Computed values

CuVO3 in Pnma, no. 62 was studied in r²SCAN+U, where its energy of formation equals -1.74 eV/atom. Within r²SCAN+rVV10, the Co4GaGeAs2(011) surface in Pm, no. 6 is found to have a surface energy of 1.73 J/m2. Within r²SCAN+rVV10, LiCa4B3N6 in Im-3m is found to have a volume of 12.6 Å³/atom. In experiments on it, the volume is 12.86 Å³/atom (diffraction). Within DFT (r2SCAN), Na6Sn2(BO3)4(SO4) in Fd-3, no. 203 is found to have a net moment of 0.00 μB/atom.